DFT results

According to GFN1-xTB (tight binding), monoclinic HfO8Ti3 [P2/m, #10] (+2.4% biaxial strain parallel to (001)) has a V/N of 10.0 Å3/atom.

According to LDA, Mn2SeTe [P-6m2] (+1% biaxial strain in the (11-20) plane) has a V/N of 19.6 Å3/atom.

According to PBE, monoclinic Li2O3Zr (-3% biaxial strain parallel to (001)) has a V/N of 9.9 Å3/atom.

At the LDA level, tetragonal CuF8SbSn2 [P4mm, #99] shows a V/N of 13.8 Å3/atom.

At the r²SCAN level, tetragonal Al2BaBi2O12Pb3 [I4mm, #107] shows a V/N of 13.3 Å3/atom.

According to MACE-MPA-0 (machine-learned potential), orthorhombic Ni2Pd [Immm, #71] (under uniaxial strain of +0.75% in the [001] direction) has a V/N of 12.6 Å3/atom.

According to PET-OMat-S (machine-learned potential), cubic Pt3V [Pm-3m, #221] has a V/N of 15.0 Å3/atom. As measured, Pt3V (Pm-3m) has a volume of 14.49 Å³/atom (diffraction).

According to r²SCAN, rhombohedral NaS3Ta [R3m, #160] (pressure: 2 GPa) has a V/N of 22.2 Å3/atom.

At the LDA level, trigonal Si5Sn [P3m1, #156] (-2.4% biaxial strain parallel to (0001)) shows a V/N of 20.8 Å3/atom.

According to MACE-MPA-0 (machine-learned potential), Sc3Co2Ge3 [Cmcm] (-2% biaxial strain in the (001) plane) has a V/N of 16.0 Å3/atom. In experiments on unstrained Sc3Co2Ge3 (Cmcm), the volume is 16.76 Å³/atom (diffraction).

According to SevenNet-l3i5 (machine-learned potential), InGaN2 [P3m1] has a V/N of 13.9 Å3/atom.

According to PBE, orthorhombic O9Pb3Ti2Zr [Pmm2, #25] (+0.8% biaxial strain parallel to (001)) has a V/N of 14.3 Å3/atom.

At the LDA level, rhombohedral HgPbSSe [R3m, #160] (pressure: 3 GPa) shows a V/N of 28.9 Å3/atom.

At the PBEsol level, MnFeCo6 [P4/mmm] (+1.2% biaxial strain in the (100) plane) shows a V/N of 10.5 Å3/atom.

At the WC level, tetragonal O2Ti [P4_2/nmc, #137] shows a V/N of 9.7 Å3/atom. Experiment gives O2Ti (P42/mnm) a volume of 10.39 Å³/atom (diffraction).

According to MACE-MPA-0 (machine-learned potential), BaAl2SnO6 [R32] (at 4.5 GPa) has a V/N of 11.3 Å3/atom.

According to MACE-MPA-0 (machine-learned potential), tetragonal Bi2LiPZn4 [P4/mmm, #123] has a V/N of 27.8 Å3/atom.

At the PBEsol level, hexagonal HfN6Nb5 [P-6m2, #187] shows a V/N of 10.5 Å3/atom.

According to SevenNet-l3i5 (machine-learned potential), orthorhombic O6SnSr2Zr [Pmm2, #25] has a V/N of 14.4 Å3/atom.

At the PBEsol level, orthorhombic CN2Nb2W [Immm, #71] shows a V/N of 10.6 Å3/atom.

According to PET-OMat-S (machine-learned potential), rhombohedral NPV2 [R-3m, #166] has a V/N of 11.2 Å3/atom.

At the r²SCAN level, tetragonal O3RuSr [I4/mcm, #140] (-3% biaxial strain parallel to (001)) shows a V/N of 11.8 Å3/atom. Experiment gives unstrained O3RuSr (Pnma) a volume of 12.08 Å³/atom (diffraction).

According to PBE+U, orthorhombic Mn2NbO7V [Ima2, #46] has a V/N of 12.1 Å3/atom.

At the MACE-MPA-0+D3(BJ) (machine-learned potential) level, hexagonal GaInS2 [P-6m2, #187] shows a V/N of 24.1 Å3/atom.